First-principles data

Formula; Space group; System; Theory; Remark; Result; experiment
orthorhombic Y2Ti2SiGe; #74; -; MACE-MPA-0 (machine-learned potential); -; volume 20.6 Å³ per atom; -
IrCuAl4; I422; -; r²SCAN; -; "lattice parameter a 6.027 Å; lattice parameter c 4.956 Å; theoretical density 6.708 g/cm³; avg. NN distance r_NN 2.544 Å"; -
monoclinic Rb2H2S; #15; -; GGA-PBEsol; -; CBM effective mass 0.58 m₀; -
orthorhombic FePtNi2; #22; -; AM05; -; "electronic density of states near the Fermi level (within about 0.4 eV) 1.088 states/eV per atom; spin polarization near E_F -39.15 %; largest local spin magnetic moment μ_spin 2.895 μB"; -
Li2ZnGeTe4; I-4; -; HSE06; -; formation energy per atom -0.63 eV per atom; -
trigonal SrIn2H2; #164; -; optB88-vdW; -; volume 19.7 Å³ per atom; -
KNa2P; Pmmn; -0.75% biaxial strain in the (001) plane; WC; -; volume 27.7 Å³ per atom; -
L12 CrPt3; Pm-3m; +1.5% biaxial strain in the (001) plane; HSE06; -; wavenumber of the lowest-lying optical phonon at the Brillouin zone centre (negative if imaginary) 115.9 cm-1; -
trigonal CsKPbF6; #149; -; GGA-PBEsol; -; formation energy per atom -2.42 eV per atom; -
hexagonal RuNi2Cu; #187; -; r²SCAN; -; "lattice parameter a 2.576 Å; lattice parameter c 8.104 Å; theoretical density 10.05 g/cm³; avg. NN distance r_NN 2.510 Å; smallest first-neighbour distance of ruthenium 2.521 Å; longest Ru bond length in the first coordination shell 2.576 Å"; -
monoclinic TiSn2Se6; #12; -2% equibiaxial strain in (001); optB88-vdW; -; "electronic density of states near the Fermi level (within about 0.2 eV) 0.350 states/eV per atom; strain energy E_s 4.953 meV/atom; mean biaxial stress (tension positive) -1.557 GPa"; -
tetragonal Pd2Ni4ZnCd5; #139; pressurized to 4.5 GPa; HSE12s; -; electronic density of states near the Fermi level (within about 0.4 eV) 0.272 states/eV per atom; -
trigonal Cd5HgTe6; #157; -; HLE17; -; theoretical bandgap energy 1.05 eV; -
orthorhombic Ba2Sr2SSe3; #47; -; r²SCAN; doubtful; CBM effective mass 0.42 m₀; -
monoclinic Al2SSe2; #8; using the Ga2SSe2 cell parameters; HSE06; -; theoretical bandgap energy 2.30 eV; -
cubic GaAl6BN8; #216; pressurized to 6 GPa; WC; -; theoretical bandgap energy 3.13 eV; -
Sn5Si2C; P3m1; at 4 GPa; PET-OMAD-S (machine-learned potential); without LO-TO splitting; highest Γ-point phonon frequency 707 cm-1; -
cubic Sr8RuPt3; #221; -; GGA-PBEsol; -; "ν_H 0.326; longitudinal sound speed in the polycrystalline material 3.029 km s⁻¹; transverse sound velocity v_t of the polycrystalline aggregate 1.540 km s⁻¹; θ_D from elastic constants 162.4 K"; -
orthorhombic Ga2Al4Sb3As3; #25; -; revTPSS; -; harmonic average of the effective mass of holes over crystal directions 0.166 m₀; -
monoclinic C2HgN2S2; #12; pressurized to 2 GPa; HSE06+D3; -; "lattice parameter a 10.72 Å; lattice parameter b 3.857 Å; lattice parameter c 6.191 Å; theoretical density 4.114 g/cm³; avg. NN distance r_NN 1.481 Å; smallest first-neighbour distance of mercury 2.422 Å"; "C2HgN2S2 (C2/m): a = 10.878, b = 4.042, c = 6.435 Å (single crystal, single-crystal diffraction, on the paper's own axes); C2HgN2S2 (C2/m) at ambient pressure: density = 3.71 g/cm³"
rhombohedral Sn3Si4C3; #160; -; HSE06; -; formation energy per atom 0.65 eV per atom; -
Na2LiAg3C6; R32; +0.75% uniaxial strain along [11-20]; GGA-PBEsol; -; volume 19.6 Å³ per atom; -
monoclinic In2GaPAs2; #8; -; GGA-PBEsol; -; frequency of the highest optical mode at Γ in the computed cell 319.9 cm-1; -
tetragonal Fr2NbSeCl5; #107; -; GGA-PBEsol; -; volume 31.8 Å³ per atom; -
monoclinic Cs2CaCd2S4; #12; uniaxial [100] strain of +1.2%; MACE-MPA-0 (machine-learned potential); -; "strain energy E_s 0.470 meV/atom; axial stress under uniaxial loading (tensile positive) 0.406 GPa"; -
TiW2Sn; Ama2; -; r²SCAN; -; volume 16.8 Å³ per atom; -
trigonal sodium hexafluorostannate (Na2SnF6); #162; using the Na2TiF6 cell parameters; SCAN; -; theoretical bandgap energy 6.41 eV; -
cubic IrCoAl2; #225; -; MS1; -; formation energy per atom -0.87 eV per atom; -
orthorhombic GaAl3N4; #38; -0.5% equibiaxial strain in (001); HSEsol; -; theoretical bandgap energy 4.28 eV; GaAl3N4 (alloy, P63mc): band gap = 5.2 eV (film, doped, 295 K, photoluminescence)
CdHg4SSe4; I-4m2; -; HISS; -; volume 28.0 Å³ per atom; -
orthorhombic InAl3P3Sb; #25; -; HSE06; -; longest Sb bond length in the first coordination shell 2.607 Å; -
tetragonal CuPS3; #136; uniaxial [001] strain of +3.6%; DD-r2SCANH; -; theoretical bandgap energy 2.35 eV; unstrained CuPS3 (P42/mnm): band gap = 2.2 eV (298 K, UV-vis diffuse reflectance)